Computed values

compound	symmetry	system	observed	functional	remark	result
Ag4HF3	Pm-3m	-	-	PBEsol	-	volume 13.8 Å³ per atom
Ga3BP4	I-42m	Fmm2 order	-	mTASK	-	theoretical band gap 1.96 eV
elemental chlorine	Cmce	+2.25% [100] uniaxial strain, lateral dimensions fixed	-	HSE06+D3	-	mean distance to the nearest neighbour 1.971 Å; shortest distance from Cl to its first shell of neighbours 1.971 Å; longest distance from Cl to its first shell of neighbours 1.971 Å
Ir2Ti3Zr3	R32	-	-	PBEsol	-	energy of formation -0.49 eV per atom
Al3MnY3SiGe	P-6	ferromagnetic	-	WC	-	density of states within about 0.4 eV of the Fermi level 0.507 states/eV per atom; spin polarisation near the Fermi level -47.32 %; largest spin moment on one atom 2.011 μB
Mn2Rh3Ge	P-3m1	at 9 GPa	-	PBEsol	-	lattice constant a 4.182 Å; lattice constant c 5.133 Å; density 10.49 g/cm³; mean distance to the nearest neighbour 2.555 Å; shortest distance from Rh to its first shell of neighbours 2.553 Å; longest distance from Rh to its first shell of neighbours 2.576 Å
InCaF6	Fm-3m	-	-	MACE-MPA-0 (machine-learned potential)	-	volume 22.2 Å³ per atom
Sb6MoO12	R-3	-	-	HSE06	-	energy of formation -1.37 eV per atom
CoPt2Cu2	P-3m1	-1.2% uniaxial strain along [0001]	-	r2SCAN	-	net moment 0.48 μB per atom
cubic WSrO3	-	-	-	r2SCAN	-	energy of formation -2.58 eV per atom
WSbBi	I4/mmm	+1.6% [001] uniaxial strain	-	SG4	-	density of states within about 0.2 eV of the Fermi level 0.447 states/eV per atom
Ruddlesden–Popper Ta2SrK2O7	-	-1% [110] uniaxial strain	-	PBEsol	-	hole mass (harmonic mean over directions) 1.865 m_e; energy relative to the unstrained cell 0.929 meV/atom; uniaxial stress, positive in tension -2.086 GPa
RuPt2CoFe6	P4mm	-	-	PBEsol	-	energy of formation -0.03 eV per atom
GaCoMgO4	Imma	-	-	r2SCAN	-	mean electron mass 0.69 electron masses
Rh2LaP	Cmmm	-	-	PBEsol	-	density of states within about 0.2 eV of the Fermi level 0.493 states/eV per atom
Al2CuRh3	P3m1	-	-	MACE-MPA-0 (machine-learned potential)	-	energy of formation -0.39 eV per atom
HfGa2BaO6	R-3	-	-	PBEsol	-	elastic Debye temperature 373.0 K
Si2HCl5	P2_1/c	+3.6% [001] uniaxial strain, lateral dimensions fixed	-	r2SCAN+D4	-	theoretical band gap 5.41 eV
ZrBa6O8	Fm-3m	-	-	HSE06	-	Poisson's ratio (Hill average) 0.276; longitudinal speed of sound in a polycrystal 4.942 km/s; transverse speed of sound in a polycrystal 2.748 km/s; elastic Debye temperature 332.0 K
H-type lanthanum pyrosilicate	-	+1.5% [010] uniaxial strain	-	PBEsol	-	theoretical smallest direct gap 4.833 eV
PbIr	Cmcm	-	-	HSE06	-	elastic Debye temperature 218.5 K
ZnMgLi2Na2Te4	Cm	+3.6% [010] uniaxial strain	-	r2SCAN+rVV10	-	mean electron mass 0.20 electron masses
MoZn2O4	C2/c	-1.2% [010] uniaxial strain	-	PBEsol	-	theoretical smallest direct gap 0.610 eV
AlIrNbLi	P-42m	(100) in-plane biaxial strain of -0.8%	-	PBEsol	-	theoretical band gap 0.00 eV
Sc4SbTe4	C2/m	+2% [001] uniaxial strain	-	HSE06	-	theoretical band gap 0.00 eV
TiAu2F6	P-31m	-	-	PBEsol	doubtful	volume 13.8 Å³ per atom
ZnLaGe	P6_3/mmc	-	-	LDA	-	theoretical band gap 0.00 eV
HgCdSe2	P-4m2	-	-	PET-OMat-S (machine-learned potential)	-	bulk modulus 43 GPa
CH7N7O4	Pc	-	-	rVV10	doubtful	mean electron mass 5.92 electron masses
GST-124	-	2D form, +2% uniaxial strain along the shortest lattice vector	-	LDA	doubtful	ionization potential 5.28 eV
magnesium metagermanate ilmenite	-	-1% [1-100] uniaxial strain	unstrained MgGeO3 (Pbca): optical gap = 5.68 eV (polycrystal, 295 K, diffuse reflectance)	HSE06	-	theoretical smallest direct gap 6.196 eV; energy relative to the unstrained cell 1.030 meV/atom; uniaxial stress, positive in tension -3.186 GPa
SnTiZrS6	R3	-	-	HSE06+D3	-	theoretical smallest direct gap 1.844 eV